First-principles data

Within HSEsol, wurtzite BN (+3% biaxial (0001) strain at constant perpendicular cell length) is found to have a calculated min. direct gap of 9.291 eV. Experiment gives BN (hexagonal (h-BN), P63/mmc) a smallest direct gap of 6.4 eV (film, 300 K, photocurrent spectroscopy).
A two-dimensional crystal of InTe (keeping the InSe lattice) was studied in PBE, where its frequency of the lowest Γ-point optical mode (negative values denote imaginary frequencies) equals 29.59 cm^-1.
NaAgBr2 in P3m1 was studied in PET-MAD-S 1.6 (machine-learned potential), where its average volume per atom equals 25.2 Å³ per atom.
Within HSE06@PBE, SnMg₂SiN₄ in C2 (under 8 GPa) is found to have a calculated VBM–CBM gap of 3.74 eV.
CdI₂ in R3̄m was studied in PET-OMat-S+D3(BJ) (machine-learned potential), where its average volume per atom equals 35.7 Å³ per atom. Experimentally, CdI2 (P3m1) has a volume of 35.48 Å³/atom (diffraction).
Within PBE+U, VFe₂O₃F₃ in Pmn2₁ is found to have a unit-cell parameter a of 9.363 Å, a b-axis lattice constant of 4.768 Å and a cell length c of 4.768 Å.
BiAgBa in P6₃/mmc was studied in optB88-vdW, where its average volume per atom equals 34.3 Å³ per atom. As measured, BiAgBa (P63/mmc) has a volume of 32.39 Å³/atom (diffraction).
Within HSE06@PBE, CaSr₃HF₇ in Amm2 is found to have a calculated min. direct gap of 6.446 eV.
In₄PAsSb₂ in I4̄ (biaxial ε∥ = +0.75%, (001) plane) was studied in LDA, where its unit-cell parameter a equals 6.250 Å, its cell length c equals 12.23 Å, its ρ equals 5.624 g/cm³, its ⟨dNN⟩ equals 2.621 Å, its distance from arsenic to the closest atom in its first coordination shell equals 2.626 Å and its d_max from As to its first coordination shell equals 2.626 Å.
Within LDA, GaIn₃Te₂Se₂ in Cm is found to have a calculated min. direct gap of 0.161 eV.
Within PBEsol, AlIn₂Sc₂N₅ in R3m (+2.4% biaxial (0001) strain at constant perpendicular cell length) is found to have a ⟨dNN⟩ of 2.248 Å, a distance from indium to the closest atom in its first coordination shell of 2.314 Å and a d_max from In to its first coordination shell of 2.358 Å.
Pt₂CoFe in Cmmm was studied in PBE, where its average volume per atom equals 13.8 Å³ per atom.
ZrNiLi₂S₄ in P2/m was studied in PET-OMat-S (machine-learned potential), where its average volume per atom equals 17.2 Å³ per atom.
GeSi₅N₈ in Pm (+2% [010] uniaxial strain) was studied in revTPSS, where its calculated VBM–CBM gap equals 3.75 eV.
InLiSe₂ in Pna2₁ (biaxial ε∥ = -3%, (010) plane) was studied in PBEsol, where its d_max from In to its first coordination shell equals 2.583 Å and its lattice strain Δd/d0 of the (010) planes equals 3.592 %.
CoRh₆Mn₅C₃ in Pmma was studied in PBE, where its average volume per atom equals 12.3 Å³ per atom.
Within rev-vdW-DF2, Pb₂Si₂Ge₃C in Fmm2 is found to have a density of states at the Fermi level of 0.347 states/eV per atom.
Within PBE, HfMoN2 in P-6m2 (-1.5% biaxial strain in the (0001) plane) is found to have a unit-cell parameter a of 3.584 Å, a cell length c of 4.478 Å, a ρ of 10.08 g/cm³, a ⟨dNN⟩ of 2.069 Å, a distance from nitrogen to the closest atom in its first coordination shell of 2.069 Å and a d_max from N to its first coordination shell of 2.239 Å.
Sc2AlGaP4 in P4/mmm was studied in PET-MAD-S 1.6 (machine-learned potential), where its frequency of the lowest Γ-point optical mode (negative values denote imaginary frequencies) equals -55.79 cm^-1.
TaAs in P6₃/mmc was studied in r²SCAN, where its average volume per atom equals 17.4 Å³ per atom.
Within MS2, Pb₂Si₃C₂Ge₃ in Imm2 is found to have an average DOS within approximately ±0.2 eV of the Fermi level of 0.271 states/eV per atom.
Within TPSS, TaHfO₄ in I4₁/a is found to have a calculated VBM–CBM gap of 0.00 eV.
Within PBEsol, body-centered cubic Ta is found to have an average DOS within approximately ±0.2 eV of the Fermi level of 1.305 states/eV per atom, a mean magnitude of the group velocity on the Fermi surface of 6.148 10⁵ m/s and a Tm of 3007 K. Measurements on it find a melting point of 2996 °C (cubic).
Within PBEsol, LaIr3GeSi in P-6m2 is found to have an average volume per atom of 17.0 Å³ per atom.